DFT results

Au6BiSn2 (#15) | GGA-PBEsol | volume per atom: 21.4 Å3/atom
V4MoWNi2 (Cmmm) | PET-OMat-S (machine-learned potential) | volume per atom: 13.4 Å3/atom
InNiPdZn (#216) | GAM | volume per atom: 15.7 Å3/atom
H6K2Pd (#225) | GGA-PBEsol | volume per atom: 14.6 Å3/atom
Cd3STe2 (#44) | HSE | volume per atom: 31.7 Å3/atom
Br3Cd4I5 (#6) | r2SCAN+D3(BJ) | volume per atom: 33.7 Å3/atom
Ag2Cu7Al3 (Imm2) | EAM (force field) | volume per atom: 14.3 Å3/atom
Ga3Ni4Sc4Si (#10) | HSE | volume per atom: 14.9 Å3/atom
CFe2V (#33) | GGA-PBEsol | volume per atom: 9.3 Å3/atom
Au4Ag4Sn (I4/mmm) | PET-OMat-S (machine-learned potential) | volume per atom: 18.5 Å3/atom
Al4CuIr2 (#166) | MACE-MPA-0 (machine-learned potential) | volume per atom: 14.9 Å3/atom
Ge2NiSr (#65) | GGA-PBEsol | volume per atom: 19.4 Å3/atom
AgCr2S4 (#12) | PET-OMat-S (machine-learned potential) | volume per atom: 18.5 Å3/atom
InSn (#59) | r2SCAN+SOC (remark: doubtful: it relaxed to a cell whose proportions differ from the given one's by over 8%) | volume per atom: 26.9 Å3/atom
CrIr3 (Pmmn) | PET-OMat-S (machine-learned potential) | volume per atom: 13.8 Å3/atom
Ba4GeMg4Pb3 (#107) | HSE | volume per atom: 32.9 Å3/atom
LaGaSe2 (Pmc21) | r²SCAN | volume per atom: 25.0 Å3/atom
AsIn5NP3 (#8) | r²SCAN | volume per atom: 23.9 Å3/atom
MnNiSn (#194) | GGA-PBEsol | volume per atom: 14.3 Å3/atom
C3Mo4 (#160) | SevenNet-0 (machine-learned potential) | volume per atom: 11.5 Å3/atom
CaY2O4 (Fd-3m) | AM05 | volume per atom: 15.6 Å3/atom
PtPdNi2SiGe3 (Pm) | MACE-MPA-0 (machine-learned potential) | volume per atom: 14.7 Å3/atom
GaHgSbTe (#160) | PET-OMAD-S (machine-learned potential) | volume per atom: 31.3 Å3/atom
Al3BNP3 (#8) | r2SCAN+D4 | volume per atom: 15.5 Å3/atom
Al3In3P2As3Sb (Pmm2) | PET-OMAD-S (machine-learned potential) | volume per atom: 25.4 Å3/atom
Pd8Cu2In (C2/m) | PET-OMat-S (machine-learned potential) | volume per atom: 15.1 Å3/atom
Heusler AlCu2Ti | EAM (force field) | volume per atom: 14.5 Å3/atom [experiment: volume = 13.66 Å³/atom (diffraction)]
Fe2Ni2PdPt (#123) | r2SCAN+rVV10 | volume per atom: 12.6 Å3/atom
SbH4I (P4/nmm) | vdW-DF3-opt1 | volume per atom: 16.7 Å3/atom
S2SnSr (#31) | SevenNet-l3i5 (machine-learned potential) | volume per atom: 27.1 Å3/atom
Cu4GeMg2S6Se2Si (#8) | r²SCAN | volume per atom: 19.7 Å3/atom
Ge4Nb3Ta2V (#38) | GGA-PBEsol | volume per atom: 15.9 Å3/atom